Simulation summary

r²SCAN predicts that CuTi2HfN (space group P4/mmm) has a cell volume per atom of 14.4 Å^3/atom. r²SCAN gives Ba4CuGa3 (space group Pmm2) a cell volume per atom of 33.7 Å^3/atom. r²SCAN+rVV10 gives C19H11F3FeO4 (space group P-1) a cell volume per atom of 10.6 Å^3/atom. r²SCAN predicts that Y2CaS3 (space group P-3m1) has a cell volume per atom of 21.7 Å^3/atom. r²SCAN+rVV10 predicts that PtTe2F (space group C2/m) has a cell volume per atom of 22.6 Å^3/atom. r²SCAN+rVV10 gives Ca6As2PI3 (space group C2/m) a cell volume per atom of 30.0 Å^3/atom. r²SCAN+rVV10 predicts that Na2PbI4 (space group Cmmm) has a cell volume per atom of 37.4 Å^3/atom. r²SCAN predicts that Ir19Y5Si12 (space group P-62m) has a cell volume per atom of 15.5 Å^3/atom. r²SCAN+U predicts that FeCoMg14O16 (space group Pmmm) has a cell volume per atom of 9.4 Å^3/atom. r²SCAN+U gives ScCo3Cs2F12 (space group P-1) a cell volume per atom of 16.1 Å^3/atom. r²SCAN+U+rVV10 gives MoSeCl3 (space group C2/c) a cell volume per atom of 24.7 Å^3/atom. Experimentally, it has a volume of 24.53 Å³/atom (293 K, diffraction). r²SCAN predicts that YSiO2N (space group Cmcm) has a cell volume per atom of 12.9 Å^3/atom. Experimentally, it has a volume of 12.95 Å³/atom (diffraction). r²SCAN+rVV10 predicts that SnNa2TeS4 (space group I-4) has a cell volume per atom of 24.2 Å^3/atom. r²SCAN predicts that Cu2Ba (space group I4_1/amd) has a cell volume per atom of 24.4 Å^3/atom. r²SCAN predicts that Ga3Pt4ScBa2 (space group P-4m2) has a cell volume per atom of 21.6 Å^3/atom. r²SCAN gives Au3Ba2Sb (space group Fmmm) a cell volume per atom of 30.0 Å^3/atom. r²SCAN gives Ru8Y3B6 (space group Fmmm) a cell volume per atom of 13.4 Å^3/atom. r²SCAN gives YNi12B6 (space group Cmc21) a cell volume per atom of 9.9 Å^3/atom. r²SCAN predicts that SnGaSbO6 (space group P-31c) has a cell volume per atom of 11.0 Å^3/atom. r²SCAN gives La2RuIr3As4 (space group P-4m2) a cell volume per atom of 18.6 Å^3/atom. r²SCAN predicts that Sc4CoCu (space group P4/mmm) has a cell volume per atom of 19.6 Å^3/atom. r²SCAN predicts that FeMn3S6 (space group R-3) has a cell volume per atom of 17.7 Å^3/atom. r²SCAN+U predicts that ZnCoCm2O6 (space group R-3) has a cell volume per atom of 11.2 Å^3/atom. r²SCAN gives RbBrO4 (space group Pnma) a cell volume per atom of 18.1 Å^3/atom.